- Mn₃Co₄Ge (#139), (100)-plane biaxial strain: +1.6%: HISS density of states within about 0.2 eV of the Fermi level 0.278 states/eV per atom, spin polarisation near the Fermi level -22.57 %, largest spin moment on one atom 4.306 μB
- CsNaPH (#156), at 1 GPa: r²SCAN lowest optical phonon at the zone centre (negative if imaginary) 93.22 cm⁻¹, mean electronic relative permittivity 4.253, long-wavelength refractive index (mean over directions) 2.062
- RuWO₅ (#38): r2SCAN-L computed band gap 0.00 eV
- InGaAs2 (P3m1): HSE06 computed smallest direct gap 0.369 eV; vs measured: Ga0.5In0.5As (alloy, F-43m): band gap = 0.81 eV
- rutile TaO₂: PBEsol computed band gap 0.00 eV; vs measured: TaO2 (P42/mnm): band gap = 0.3 eV (film, spectroscopic ellipsometry)
- Sr₃La₃P₃TeSe₂ (#8): optB88-vdW computed band gap 1.00 eV
- Sb₂SeSTe (#9): r²SCAN mean electron effective mass 0.36 m_e
- CuBi3O6 (P2/m): r²SCAN (remark: doubtful: two programs disagree under PBEsol) hole mass (harmonic mean over directions) 2.319 m_e
- MgZnCdSe3 (P1): r²SCAN mean electron effective mass 0.15 m_e
- Ag2CdGeO4 (I-4): HSE06 computed smallest direct gap 1.445 eV
- InGaP2 (P-4m2), 2 + 2 superlattice: PET-OMAD-S (machine-learned potential) volume 22.7 Å³/atom
- 8H-SiC (#186), at 5 GPa: PET-OMat-S (machine-learned potential) volume 10.3 Å³/atom; vs measured: SiC (8-layer polytype, P63mc) at ambient pressure: volume = 10.34 Å³/atom (diffraction)